First-principles data

* NbSi5C6 (space group P3m1), -0.8% biaxial strain in the (0001) plane: PBEsol mean atomic volume 10.8 A^3/atom
* B1 barium selenide: PET-OMAD-S (machine-learned potential) mean atomic volume 35.3 A^3/atom [lab value: volume 35.94 Å³/atom (diffraction)]
* Ta$_{2}$AgLaO$_{7}$ (space group I$\bar{4}$m2), under uniaxial strain of -2% in the [110] direction: PET-MAD-S 1.6 (machine-learned potential) mean atomic volume 14.6 A^3/atom
* MoWTe$_{4}$ (space group Pmn2$_{1}$), biaxially strained by -0.5% in the (001) plane: PBE+D3(BJ) mean atomic volume 24.4 A^3/atom
* Ge$_{4}$S$_{3}$Se$_{5}$ (space group C2), biaxially strained by +1% in the (001) plane: SevenNet-l3i5 (machine-learned potential) mean atomic volume 28.4 A^3/atom
* LiF (lithium fluoride): LDA mean atomic volume 7.6 A^3/atom [lab value: volume 8.17 Å³/atom (diffraction)]
* TaInS$_{2}$Se$_{2}$ (space group Pm), biaxially strained by +0.5% in the (100) plane: LDA mean atomic volume 22.6 A^3/atom
* Ta$_{3}$Al$_{3}$N$_{8}$ (space group Pm), biaxially strained by -1.5% in the (001) plane: MACE-MPA-0 (machine-learned potential) mean atomic volume 13.1 A^3/atom